Computed values

V2TaWGe8 (vanadium tantalum tungsten germanide) in P-1; PET-MAD-S 1.6 (machine-learned potential); transverse speed of sound in a polycrystal: 3.596 km/s; elastic Debye temperature: 478.1 K
WMoRuPt intermetallic in Pmmm; r²SCAN+SOC; density of states within about 0.2 eV of the Fermi level: 0.540 states/eV per atom; mean Fermi velocity: 5.927 10⁵ m/s
TeAsCl in P63mc, +2.4% uniaxial strain along [1-100]; r²SCAN+D3(BJ); lowest optical phonon at the zone centre (negative if imaginary): 24.27 cm⁻¹
Rb3TeH in Pm-3m; RS-DDH; calculated smallest direct gap: 4.082 eV
In4GaP3As2 in R3m; r²SCAN (remark: without LO-TO splitting); top optical phonon: 336 cm⁻¹
MoSi2C3 in I-4m2; DFT-LDA; density of states within about 0.2 eV of the Fermi level: 0.492 states/eV per atom
TiZn2 intermetallic in P-62m; HSE; volume: 15.1 Å³ per atom [experiment: TiZn2 (P63/mmc): volume 15.19 Å³/atom (diffraction)]
Mg2SiO4 in Cmc21, -1.2% biaxial strain in the (001) plane; r²SCAN; volume: 8.5 Å³ per atom [experiment: unstrained Mg2SiO4 (Pnma): volume 10.37 Å³/atom (295 K, diffraction)]